DFT results

| compound | space group | system | theory | volume [Å³/atom] | experiment |
|---|---|---|---|---|---|
| tetragonal La₅Cu intermetallic | P4/mmm | - | BEEF-vdW | 33.2 | - |
| monoclinic Br2 Cs1 F1 Sn1 | P2₁/m | at 3 GPa | BEEF-vdW | 29.8 | - |
| cubic ordered Mg₀.₇₅Zn₀.₂₅O | Pm-3m | at 15 GPa | SCAN+rVV10 | 8.7 | - |
| triclinic TiNbNi₈Ga₂ intermetallic | P-1 | - | hybrid DFT (HSE06) | 11.9 | - |
| Hg3ZnSe4 | R3m | +2% biaxial strain in the (11-20) plane | hybrid DFT (HSE06) | 28.4 | - |
| tetragonal TiMoPt₆ intermetallic | P4/mmm | - | DFT (r2SCAN) | 15.3 | - |
| cubic PtCu intermetallic | Pm-3m | - | LAK | 14.1 | - |
| orthorhombic C1 Pb1 Si4 | Imm2 | -3.6% uniaxial strain along [010] | HISS | 18.5 | - |
| trigonal S1 Se1 Te2 Zr2 | P3m1 | +1% uniaxial strain along [11-20] | rev-vdW-DF2 | 27.6 | - |
| MoIr | Cmmm | - | DFT (PBEsol) | 14.7 | MoIr (Pmma): volume 14.64 Å³/atom (diffraction) |
| tetragonal MgNi₂Al intermetallic | P4/mmm | - | DFT (LDA) | 12.3 | - |
| CaAg2Se2 | P-3m1 | - | SCAN+rVV10 | 22.7 | - |
| hexagonal TaInS₂ (tantalum indium sulfide) | P-6m2 | - | PET-OMAD-S (machine-learned potential) | 20.1 | - |
| tetragonal Ag1 Cl1 Se1 Sr1 | P4/nmm | - | DFT (r2SCAN) | 24.4 | - |
| orthorhombic sodium alanate | Cmcm | - | DFT (LDA) | 11.9 | NaAlH4 (I41/a): volume 11.92 Å³/atom (diffraction) |
| rock-salt zirconium nitride | Fm-3m | -3% biaxial strain in the (111) plane | PET-OMat-S (machine-learned potential) | 11.7 | unstrained ZrN (Fm-3m): volume 11.99 Å³/atom (diffraction) |
| SrPbN2 | I-42d | - | DFT (r2SCAN) | 18.4 | - |
| rhombohedral As4 Hg1 In4 Se1 | R3m | - | DFT (PBEsol) | 28.3 | - |
| tetragonal AgCo₂Al₃ intermetallic | P4/mmm | - | DFT (LDA) | 12.5 | - |
| tetragonal CaPdSn intermetallic | P4/nmm | - | HISS | 24.8 | - |
| ilmenite-type manganese metagermanate | - | - | DFT (PBEsol) | 10.4 | MnGeO3 (Pbca): volume 12.07 Å³/atom (diffraction) |
| tetragonal cesium niobate | P4mm | - | hybrid DFT (HSE06) | 18.1 | CsNbO3 (P21/c): volume 18.67 Å³/atom (diffraction) |
| orthorhombic Al3 As1 In1 P1 Sb2 | Amm2 | - | PET-OMAD-S (machine-learned potential) | 26.4 | - |
| MgHg3Te4 | P-43m | - | optB86b-vdW | 35.2 | - |